GeSSe in I212121 by PET-OMAD-S (machine-learned potential) (remark: without LO-TO splitting) => maximum zone-center phonon frequency (no LO-TO splitting) 373 cm-1
GaPd<sub>6</sub>Zr in #65, Cmmm order by r2SCAN meta-GGA => computed band gap 0.0 eV
Ni4GeS4Se in R3m by PET-OMat-S (machine-learned potential) (remark: without LO-TO splitting) => maximum zone-center phonon frequency (no LO-TO splitting) 261 cm-1
Co7Ir in P4/mmm by DFT-LDA => density of electronic states g(E) within roughly 0.2 eV on either side of the Fermi level 1.537 states/eV per atom, DOS spin polarization near E<sub>F</sub> -63.67 %, largest single-site spin moment (m<sub>max</sub>) 1.731 μ_B
Al<sub>2</sub>CrZr<sub>3</sub>C<sub>2</sub> in #156 by HSE06 hybrid DFT => magnetic moment per atom 0.3 μ_B/atom
CaLiBN<sub>2</sub> in #119 by PET-OMAD-S (machine-learned potential) (remark: without LO-TO splitting) => maximum zone-center phonon frequency (no LO-TO splitting) 1662 cm-1
C5H5NO in P41212 by MS1 => computed band gap 3.5 eV
RhTaBaO<sub>6</sub> in #149 by GGA-PBEsol => lowest optical phonon frequency at Γ (imaginary shown as negative) 80.85 cm-1
SnIn<sub>2</sub>MgAs<sub>4</sub> in #39 by PET-MAD-S 1.6 (machine-learned potential) => K<sub>0</sub> 52 GPa
Pb<sub>3</sub>BaO<sub>4</sub> in #190 by MACE-MPA-0 (machine-learned potential) => V/N 23 Å3/atom
W<sub>13</sub>Ta<sub>3</sub> in #38, -2% uniaxial strain along [010] by r2SCAN meta-GGA => a 6.424 Å, unit-cell edge length b 8.852 Å, lattice parameter c 9.102 Å, crystal density 18.82 g/cc, average nearest-neighbor distance 2.727 Å, min. W–1NN distance 2.714 Å
SrZrO3 in Cmcm, at 5 GPa by r2SCAN meta-GGA => a 8.093 Å, unit-cell edge length b 8.208 Å, lattice parameter c 8.165 Å, crystal density 5.555 g/cc, average nearest-neighbor distance 2.177 Å, min. Zr–1NN distance 2.079 Å [experimental value: SrZrO3 (Pnma) at ambient pressure: density = 5.48 g/cm³]
Ge<sub>3</sub>Bi<sub>2</sub>Se<sub>3</sub>Te<sub>3</sub> in #160 by SCAN => computed band gap 0.0 eV
C<sub>8</sub>H<sub>18</sub>N<sub>2</sub>O<sub>4</sub> in #12, at 4 GPa by optB86b-vdW (remark: doubtful) => average electron effective mass 1.88 mₑ
Hf<sub>2</sub>InYO<sub>7</sub> in #74 by r2SCAN+rVV10 (remark: doubtful) => directional harmonic mean hole mass ⟨1/m<sub>h</sub>*⟩⁻¹ 1.112 mₑ
CuAu-ordered GaP<sub>0.5</sub>As<sub>0.5</sub>, +2% biaxial strain in the (001) plane, other dimensions held by r2SCAN+rVV10 => computed minimum direct energy gap 1.236 eV [experimental value: GaP0.5As0.5 (alloy, F-43m): smallest direct gap = 2.04 eV (polycrystal, 1e+17 carriers per cm³, 300 K, electroreflectance)]
ordered PbSe<sub>0.5</sub>S<sub>0.5</sub> in #115, on the lattice of Hg2SeS by GGA-PBEsol => density of electronic states g(E) within roughly 0.2 eV on either side of the Fermi level 0.275 states/eV per atom, average electron speed at the Fermi level 4.756 10⁵ m/s
TiScN in #187, at 10 GPa by WC (remark: doubtful: the average over energy may be far from the value at the Fermi level itself, and can even change the other way) => density of electronic states g(E) within roughly 0.2 eV on either side of the Fermi level 0.442 states/eV per atom
MoO3-II in P21/m, +3% uniaxial strain along [100], other dimensions held by HSE06 hybrid DFT => computed minimum direct energy gap 4.540 eV [experimental value: MoO3 (orthorhombic alpha-MoO3, Pnma): smallest direct gap = 3.2 eV (nanostructure, diffuse reflectance spectroscopy)]
LiCu<sub>2</sub>Au in #119, +2.4% biaxial strain in the (110) plane by GGA-PBEsol => computed band gap 0.0 eV
Al<sub>4</sub>Mg<sub>4</sub>CaSrN<sub>8</sub> in #1, +1.5% biaxial strain in the (001) plane by r2SCANh => computed band gap 3.5 eV
IrNb in #123, +2% uniaxial strain along [001] by HSEsol => computed band gap 0.0 eV [experimental value: unstrained IrNb (phase not stated): band gap = 0 eV (a metal, no gap)]
antiperovskite SnBa<sub>3</sub>O in #221 by r2SCANh+SOC => computed minimum direct energy gap 0.552 eV
ordered NbGa<sub>0.5</sub>Al<sub>1.5</sub> in #166 by AM05 => ΔE<sub>f</sub> -0.3 eV/atom